First-principles data

With HSE, we obtain for BSiAsN4 (R3) a calculated band gap of 5.44 eV.
Calculations on VRb2F4 (No. 139) (+1% biaxial strain in the (001) plane, other dimensions held) with HSE yield a magnetization M of 0.00 Bohr magnetons per atom.
Calculations on CsPtO6I (P312) with MACE-MPA-0 (machine-learned potential) yield a K0 of 29 GPa.
Calculations on ZnCsI3 (No. 36) (at 6 GPa) with r2SCAN+D3(BJ)-ATM yield an average high-frequency dielectric constant of 4.431 and a mean long-wavelength refractive index of 2.105.
With PET-OMAD-S (machine-learned potential), we obtain for Ga2AlP2Sb (No. 8) (+1% biaxial strain in the (100) plane) a ΔE vs. the undeformed cell of 2.069 meV per atom and a mean biaxial stress (tension positive) of 1.430 GPa.
Calculations on SnHgAg2S4 (No. 121) (-0.5% uniaxial strain along [001]) with HSE yield a calculated band gap of 1.00 eV. Experimentally, unstrained SnHgAg2S4 (orthorhombic) has a band gap of 1.38 eV (298 K).
With GGA-PBEsol, we obtain for SrAl2O4 (C2) (-1.5% biaxial strain in the (010) plane) a calculated min. direct gap of 4.383 eV. In experiments on unstrained SrAl2O4 (P21), the band gap is 6.5 eV.
With DD-r2SCANH, we obtain for cubic diamond (carbon) a calculated band gap of 5.53 eV. In experiments on it, the band gap is 5.33 eV (diamond, indirect).
Calculations on Al2Ga2SbAs3 (Pmm2) (+0.75% biaxial strain in the (001) plane) with MACE-MPA-0+D3(BJ) (machine-learned potential) yield a ΔE vs. the undeformed cell of 0.671 meV per atom and a mean biaxial stress (tension positive) of 0.581 GPa.
Calculations on Zn2HgSeTe2 (No. 44) (+1% uniaxial strain along [010], other dimensions held) with GGA-PBEsol yield a lowest Γ-point phonon frequency excluding acoustic modes (imaginary reported as negative) of 29.13 cm⁻¹.
With r²SCAN, we obtain for TaMo4 (I4/m) (+1.2% biaxial strain in the (001) plane) (remark: without LO-TO splitting) an ω_max(Γ) of 255 cm⁻¹.
Calculations on RhPb2 (I4/mcm) with r²SCAN yield a volume per atom of 22.2 Å³/atom. As measured, it has a volume of 21.64 Å³/atom (diffraction).
Calculations on ZnLiCsO2 (No. 119) with HSE yield a calculated band gap of 4.12 eV.
With LDA, we obtain for MgCd2HgSSe3 (Pm) a polycrystalline longitudinal sound velocity of 3.740 km s⁻¹, an aggregate shear-wave velocity VS of 1.561 km s⁻¹ and a θD from the mean sound velocity of 177.9 K.
With PET-MAD-S 1.6 (machine-learned potential), we obtain for Tl2Na3Br5 (No. 12) a formation enthalpy of -1.55 eV/atom.
Calculations on GaSeS (No. 53) with PET-OMat-S (machine-learned potential) yield a formation enthalpy of -0.47 eV/atom.
Calculations on Nb2HfN (No. 129) (+2% biaxial strain in the (001) plane) with PET-MAD-S 1.6 (machine-learned potential) yield a ΔE vs. the undeformed cell of 8.370 meV per atom and a mean biaxial stress (tension positive) of 4.277 GPa.
With r2SCAN+D3(BJ), we obtain for LaKGe2O6 (No. 44) (remark: doubtful) a direction-averaged hole mass mh (harmonic mean) of 1.106 m_e.
Calculations on AlNi6Zr (No. 123) (at 4 GPa) with r²SCAN (remark: without LO-TO splitting) yield an ω_max(Γ) of 352 cm⁻¹.
Calculations on ordered Sn0.25Si0.25Ge0.5 (No. 160) (-1.5% biaxial strain in the (0001) plane) with rev-vdW-DF2 yield a density of states N(E) averaged over approximately EF ± 0.2 eV of 0.074 states/eV per atom, a ΔE vs. the undeformed cell of 4.932 meV per atom and a mean biaxial stress (tension positive) of -2.037 GPa.
With SevenNet-0 (machine-learned potential), we obtain for NiCo5 (No. 123) a formation enthalpy of 0.01 eV/atom.
With optB86b-vdW, we obtain for Hf2SbS (No. 160) a density of states N(E) averaged over approximately EF ± 0.2 eV of 0.614 states/eV per atom and a ⟨vF⟩ of 4.869 10⁵ m/s.
With PBEsol+U, we obtain for rhombohedral barium titanate (+2.4% biaxial strain in the (0001) plane) a volume per atom of 13.2 Å³/atom. Experimentally, unstrained BaTiO3 (R3m) has a volume of 12.84 Å³/atom (diffraction).
With r²SCAN, we obtain for ordered Ba0.75Ca0.25S (No. 123) (on the lattice of Ba3CaSe4) a lowest Γ-point phonon frequency excluding acoustic modes (imaginary reported as negative) of -79.77 cm⁻¹, an average high-frequency dielectric constant of 4.252, a mean long-wavelength refractive index of 2.062 and a birefringence Δn (ne − no) of 0.001.